Computed values

formula; symmetry; case; method; remark; result; observed
ordered Ge0.5Si0.5C; P-6m2, hexagonal; -; PBE0@PBE; -; calculated minimum vertical band gap 2.965 eV; -
ordered Hf0.5Ti0.5O2; P21/c, monoclinic; +6.75% [001]/[010] shear strain; PBEsol; -; calculated minimum vertical band gap 2.123 eV; -
BaS; P63/mmc; +1.6% uniaxial strain along [1-100]; PBE+D3; without LO-TO splitting; ω_max(Γ) 229 cm-1; unstrained BaS (Fm-3m): highest zone-centre phonon = 150 cm⁻¹ (infrared reflection TO mode)
ordered Sn0.9Si0.1; R3m, rhombohedral; -; PBE+D3(BJ); -; calculated energy gap 0.00 eV; -
24R-SiC; R3m, rhombohedral; pressurized to 8 GPa; GFN1-xTB (tight binding); -; average volume per atom 10.9 Å³/atom; SiC (24-layer polytype, R3m) at ambient pressure: volume = 10.37 Å³/atom (diffraction)
Fe6PtGe; P4/mmm; -; PBE; -; formation energy from the elements -0.09 eV atom⁻¹; -
Bi1 Sb3 Se3 Te3; -; 2D sheet, in-plane uniaxial ε = +2%, ⊥ shortest lattice translation; HSE06@PBE; -; calculated minimum vertical band gap 1.364 eV; -
CrVSe4; Imma; -; PBE; -; distance from selenium to the furthest atom in its first coordination sphere 2.510 Å; -